Simulation summary

BaSrHf2O6 (Pmm2, orthorhombic); DFT-PBE; volume 14 Å³/atom
face-centered cubic Rh; DFT-PBEsol; volume 13 Å³/atom; vs experiment: volume = 13.75 Å³/atom (diffraction)
HfGeO4 (Cmmm, orthorhombic); DFT-r2SCAN; mean electron mass 0.34 m_e
WTiMo2Te8 (Pmm2, orthorhombic), under uniaxial strain of +0.75% in the [100] direction; DFT-r2SCAN; density of states within about 0.4 eV of the Fermi level 0.380 states/eV per atom